dielectric-dependent hybrid r²SCAN predicts that boron arsenide (BAs) (No. 216) has a computed band-gap energy with spin-orbit effects included of 1.83 eV. Experiment gives it a band gap of 1.82 eV (cubic (zinc blende), single crystal, 300 K, UV-visible absorption).

hybrid DFT (HSE06) predicts that strontium zirconate (SrZrO₃) (No. 62) has a computed band-gap energy with spin-orbit effects included of 5.30 eV.

dielectric-dependent hybrid r²SCAN predicts that strontium titanate (SrTiO₃) (No. 221) has a computed band-gap energy with spin-orbit effects included of 3.74 eV. As measured, SrTiO3 (Pm-3m) has a band gap of 3.25 eV (cubic perovskite).

r²SCAN+rVV10 predicts that gallium nitride (GaN) (No. 186) has a computed band-gap energy with spin-orbit effects included of 2.33 eV. When GaN (wurtzite, P63mc) is measured, the band gap is 3.3 eV.

hybrid DFT (HSE06) gives gallium oxide (Ga₂O₃) (No. 12) a computed band-gap energy with spin-orbit effects included of 4.19 eV. Experimentally, Ga2O3 (β, C2/m) has a band gap of 4.85 eV.

r²SCAN+rVV10 gives magnesium silicon arsenide (MgSiAs₂) (No. 122) a computed band-gap energy with spin-orbit effects included of 1.42 eV. Measurements on it find a band gap of 1.83 eV.

dielectric-dependent hybrid r²SCAN gives Sb2Se3 (Pnma) a computed band-gap energy with spin-orbit effects included of 1.35 eV. When it is measured, the band gap is 1.2 eV (orthorhombic, 0 K, approximate).

dielectric-dependent hybrid r²SCAN gives copper indium sulfide (CuInS₂) (No. 122) a computed band-gap energy with spin-orbit effects included of 1.18 eV. Experimentally, CuInS2 (I-42d) has a band gap of 1.5 eV (chalcopyrite).

hybrid DFT (HSE06) predicts that Ga2AsP (P-4m2) has a computed band-gap energy with spin-orbit effects included of 1.77 eV. Experiment gives Ga2AsP (alloy, F-43m) a band gap of 2.0 eV (300 K).

dielectric-dependent hybrid r²SCAN gives ordered Si₀.₅Ge₀.₅ (No. 216) a computed band-gap energy with spin-orbit effects included of 1.04 eV. Experimentally, Si0.5Ge0.5 (alloy, amorphous) has an optical gap of 1.45 eV (film, hydrogenated a-Si,Ge:H, about 50 at.% Ge, glow discharge, Tauc plot).

dielectric-dependent hybrid r²SCAN gives zinc tin phosphide (ZnSnP₂) (No. 122) a computed band-gap energy with spin-orbit effects included of 1.81 eV. Experimentally, ZnSnP2 (I-42d) has a band gap of 1.45 eV (chalcopyrite, 300 K, direct, undoped).

dielectric-dependent hybrid r²SCAN predicts that tin telluride (SnTe) (No. 225) has a computed band-gap energy with spin-orbit effects included of 0.23 eV. Measurements on it find a band gap of 0.3 eV (NaCl type).

dielectric-dependent hybrid r²SCAN gives CdSnAs2 (I-42d) a computed band-gap energy with spin-orbit effects included of 0.21 eV. As measured, it has a band gap of 0.26 eV.

r²SCAN+rVV10 predicts that barium stannate (BaSnO₃) (No. 221) has a computed band-gap energy with spin-orbit effects included of 1.62 eV. In experiments on BaSnO3 (Pm-3m), the band gap is 3.0 eV (perovskite, approximate).